Computed values

PET-MAD-S 1.6 (machine-learned potential) run on BaMoO4 (P21/m) (remark: without LO-TO splitting) finished: top optical phonon = 903 cm-1; vs experimental value: BaMoO4 (I41/a): highest zone-centre phonon 892 cm⁻¹ (spontaneous Raman)
HSE06 hybrid DFT run on Pt2Pd9Ag (P4/mmm), neutral Ag-on-Pd antisite (site 4 of 4), 24-atom cell, from the pure elements (remark: doubtful: it includes the strain energy of another functional's geometry) finished: defect formation energy = -0.14 eV
HSE06+D3 run on HfNAt (Pmmn) finished: volume = 25.0 Å³/atom
WC run on VPtSe4, sheet finished: largest spin moment on one atom = 1.290 μB
HSE06 hybrid DFT run on Tl2ZrBr6 (C2/m) finished: mean electron mass = 1.55 m_e
r2SCAN meta-GGA run on YNi4Ga2Al (R-3m), (11-20) facet, 6.0 Å slab finished: density of states within about 0.2 eV of the Fermi level = 0.593 states/eV per atom
r²SCAN+D3(BJ) run on NbSeTe (R3m), sheet, 3 layers finished: cleavage energy = 0.51 J/m2
HSE06 hybrid DFT run on Zr3C, (11-20) film, about 8 Å thick, with Hf for the outermost Zr finished: density of states within about 0.2 eV of the Fermi level = 0.786 states/eV per atom
HSE06 hybrid DFT run on ScAlO3 perovskite (Pnma), Ge_Al center, dopant: Ge, 12.5% finished: lattice constant a = 5.246 Å, lattice constant b = 7.292 Å, lattice constant c = 4.949 Å, mean distance from the doped site to its 6 nearest neighbours = 2.019 Å, change in volume per atom = 2.350 %
HSE12s run on Pt3Si (I4/mcm) finished: volume = 14.5 Å³/atom
DFT (PBEsol) run on NaLiH6Si4O12 (Cc) finished: volume = 10.5 Å³/atom
r2SCAN meta-GGA run on CdMo11Ir4 (P1), intermediate pair finished: density of states within about 0.4 eV of the Fermi level = 0.894 states/eV per atom, interaction energy of the pair (negative for attraction) = 0.097 eV
r2SCAN meta-GGA run on D022 NbAl3, Sb_Al center (site 1 of 2), sublattice concentration 1/27 finished: density of states within about 0.4 eV of the Fermi level = 0.227 states/eV per atom
r2SCAN meta-GGA run on Au3O4 (P21/c), Pt_Au center (site 2 of 2), sublattice concentration 1/12 finished: substitution energy = -1.04 eV
HSE06 hybrid DFT run on Ca2Rh3AlSi4 (P-4m2), Ca_i^0 center, supercell size: 30 atoms finished: density of states within about 0.4 eV of the Fermi level = 0.337 states/eV per atom
r2SCAN meta-GGA run on TiWCoPt (Pmmm), Ta_Ti center, sublattice concentration 1/8 finished: lattice constant a = 3.690 Å, lattice constant b = 3.874 Å, lattice constant c = 3.937 Å, mean distance from the doped site to its 12 nearest neighbours = 2.727 Å, change in volume per atom = 0.545 %
rVV10 run on 2H-TaS2 (P63/mmc), Rh_Ta center, sublattice concentration 1/8 (remark: doubtful: the cells may differ in a second way, such as a distortion that only some of them made, so their differences needn't come from the stated change) finished: density of states within about 0.4 eV of the Fermi level = 0.436 states/eV per atom
DFT-LDA run on Cs2CaCd2O4 (C2/m) finished: theoretical widest gap near the Fermi level = 1.356 eV, theoretical gap between filled and empty levels = 1.356 eV
r2SCAN meta-GGA run on Ag2In2SSe3 (C2), Sb_S center, sublattice concentration 1/4 finished: substitution energy = 1.85 eV
r2SCAN meta-GGA run on Sc2TiMnSi2 (P-4m2) (remark: doubtful) finished: net moment = 0.23 μB/atom
HSE06 hybrid DFT run on MgCd3S2Te2 (Cm), (010) facet, 4.3 Å slab finished: theoretical band gap = 3.20 eV
r2SCAN meta-GGA run on Li4Ta7Nb5O32 (P1) finished: static permittivity = 30.4
HSE06 hybrid DFT run on Ga3AlBAs5 (Imm2), Sn_Al center, sublattice concentration 1/5 (remark: doubtful: it includes the strain energy of another functional's geometry) finished: substitution energy = 2.04 eV
DFT (PBEsol) run on In2Ga3Al3N8 (R3m) finished: theoretical widest gap near the Fermi level = 1.393 eV, theoretical gap between filled and empty levels = 1.393 eV